When the (10-10) surface of trigonal Al3 Ga2 In1 Sb6 (P31m) (13.3 Å film) is calculated with DFT-PBE, the E_vac − E_VBM is 4.79 eV.

We ran DFT-PBEsol on the (101) surface of tetragonal Au1 Zr2 (I4/mmm) (6.3 Å film) and found that its electronic density of states near the Fermi level (within about 0.2 eV) is 1.154 states/eV per atom.

We ran DFT-PBE on the (110) surface of beta-CoGa (8.2 Å film) and found that its surface energy per unit area is 1.43 J m⁻².

We ran rev-vdW-DF2 on a freestanding sheet of orthorhombic ordered GeS0.25Se0.75 (Pmc21) (1 layer) and found that its formation energy is -0.16 eV atom⁻¹.

We ran RPBE on the (010) surface of orthorhombic Cu1 Pd1 Sn2 (Pnnm) (7.0 Å film) and found that its work function φ is 3.92 eV.

When tetragonal potassium hexabromoselenate(IV) (I4/mmm) is calculated with DFT-PBE, the average volume per atom is 33.9 A^3/atom. Experimentally, K2SeBr6 (Fm-3m) has a volume of 30.91 Å³/atom (diffraction).

We ran SevenNet-0 (machine-learned potential) on Ga4Al4N5P3 (Pm) and found that its formation energy is -0.49 eV atom⁻¹.

We ran DFT-PBEsol on the (0001) surface of C40 niobium disilicide (4.4 Å film) and found that its ⟨dNN⟩ is 2.564 Å, its film thickness measured between the outermost atomic centers is 2.301 Å and its closest atom–atom distance is 2.564 Å.